Calculated properties

trigonal SiC [No. 156], +1% uniaxial strain along [1-100] by DFT-PBEsol -> theoretical band gap 1.56 eV [experiment: unstrained SiC (phase not stated): band gap = 3.0 eV (indirect)]
monoclinic PdNb2Se6 [No. 12], +1.5% biaxial strain in the (100) plane by r2SCAN+D3(BJ) -> lattice constant a 13.26 Å, lattice constant b 3.591 Å, lattice constant c 8.745 Å, density 6.372 g/cm³, mean distance to the nearest neighbour 2.548 Å, shortest distance from Nb to its first shell of neighbours 2.581 Å
monoclinic LuCoGaO4 [No. 8] by vdW-DF-cx -> largest spin moment on one atom 2.398 μB
tetragonal Cs2Sr2PAs [No. 99] by rMS-RPBEl -> formation energy -0.77 eV per atom
rhombohedral P [No. 166], started as R-3m by r2SCAN+D3(BJ) -> volume 17.8 Å³ per atom [experiment: P (Cmce): volume = 19.03 Å³/atom (293 K, diffraction)]
C22H18O2 [P-1], at 2 GPa by SG4 (remark: doubtful) -> hole mass (harmonic mean over directions) 3.634 m_e
RuP [Immm] by PET-MAD-S 1.6 (machine-learned potential) -> volume 13.4 Å³ per atom
monoclinic Bi2YInO6 [No. 7] by DFT-PBEsol (remark: doubtful) -> mean electron effective mass 1.40 electron masses
Mn3MoO6 [R-3] by r2SCAN+rVV10 (remark: doubtful: the gap is so narrow that the bands may be inverted) -> hole mass (harmonic mean over directions) 1.462 m_e
fluorite-type NiSi2, -0.75% biaxial strain in the (001) plane by DFT-PBEsol -> density of states within about 0.2 eV of the Fermi level 0.298 states/eV per atom, mean Fermi velocity 6.576 10⁵ m/s, energy relative to the unstrained cell 0.500 meV/atom, mean in-plane stress, positive in tension -0.919 GPa
hexagonal HfPdNiAl [No. 187] by PBEsol+DMFT -> largest lasting moment of a d shell in the paramagnet 0.045 μB, largest instantaneous moment of a d shell 1.014 μB, mass enhancement of the quasiparticles 1.067
triclinic MgSb4O8 [No. 2], on the lattice of MgBi4O8 by WC -> theoretical smallest direct gap 1.869 eV
rhombohedral SbAl6P7 [No. 160] by DFT-PBEsol -> formation energy -0.39 eV per atom
orthorhombic MgTaPd2 [No. 65] by DFT-r2SCAN -> formation energy -0.42 eV per atom
monoclinic In8Al2P8BiSb [No. 6] by MS2 (remark: doubtful: it includes the strain energy of another functional's geometry) -> formation energy -0.19 eV per atom
tetragonal PbAg2S2 [No. 141] by HLE17 -> mean electron effective mass 0.29 electron masses